Calculated properties

Compound & Space group & System & Theory & Remark & Result & expt. \\
\hline
Ni$_5$Se$_8$ & C2/m, no. 12 & - & PET-OMat-S (machine-learned potential) & - & formation energy -0.28 eV/atom & - \\
ReMn$_5$Pt$_2$ & Amm2, no. 38 & -2.4% strain along [001], no Poisson relaxation & DFT-PBEsol & - & density of states within about 0.2 eV of the Fermi level 0.547 states/eV per atom; uniaxial stress, positive in tension -13.38 GPa & - \\
MgSn$_3$O$_4$ & Cm, no. 8 & - & DFT (LDA) & - & electron effective mass 0.38 m_e & - \\
VNbSe$_4$ & P-6m2, no. 187 & - & PBE+D3(BJ) & - & density of states within about 0.2 eV of the Fermi level 0.579 states/eV per atom; spin polarisation near the Fermi level -17.35 %; largest spin moment on one atom 0.895 μB & - \\
MgZn$_5$S$_6$ & Cm, no. 8 & - & MACE-MPA-0 (machine-learned potential) & - & formation energy -0.91 eV/atom & - \\
Ba$_3$ZrTi$_2$O$_9$ & Pmm2, no. 25 & at 4 GPa & DFT-PBE & - & calculated smallest direct gap 2.536 eV & - \\
α-quartz silica & P3$_1$21, no. 152 & (0001) plane strained biaxially by +0.75% & PBE+D3(BJ) & - & calculated smallest direct gap 7.041 eV & unstrained SiO2 (P42/mnm): optical gap 8.75 eV (single crystal, 290 K, optical absorption threshold) \\
cubic lanthanum oxide & - & - & DFT (r2SCAN) & doubtful: it includes the strain energy of another functional's geometry & formation energy -3.76 eV/atom & La2O3 (A-type, P-3m1): formation enthalpy -1793.7 kJ/mol (298 K) \\
ordered Ge$_{0.5}$Si$_{0.5}$O$_2$ & Pc, no. 7 & +1.5% strain along [010], no Poisson relaxation & DFT-PBEsol & - & electron effective mass 0.61 m_e & - \\
ZnCd$_2$WN$_4$ & Pc, no. 7 & - & DFT-PBE & - & electron effective mass 0.76 m_e & - \\
RuCoNiSi6 & I4mm & at 1.5 GPa & DFT-PBEsol & - & volume 13.2 Å³/atom & - \\
MnFeCoNi5 & Pmm2 & +0.5% biaxial strain in the (001) plane & MACE-MPA-0 (machine-learned potential) & - & energy relative to the unstrained cell 0.425 meV/atom; mean in-plane stress, positive in tension 1.192 GPa & - \\